First-principles data

At the DFT-PBEsol level, TaNbNi2Si2 (space group #31) (at 4 gigapascals) shows a volume per atom of 13.0 Å³ per atom.
As measured, C8H20Cu2I2N4S4 (P-1) at ambient pressure has a volume of 12.75 Å³/atom (296 K, diffraction). At the r²SCAN+rVV10 level, C8H20Cu2I2N4S4 (space group #2) (at 2 gigapascals) shows a volume per atom of 10.8 Å³ per atom.
According to DFT-PBEsol, Pt2Fe5Pd (space group #44) has a volume per atom of 13.0 Å³ per atom.
According to DFT-PBEsol, Zr3CdC (space group #63) has a volume per atom of 18.4 Å³ per atom.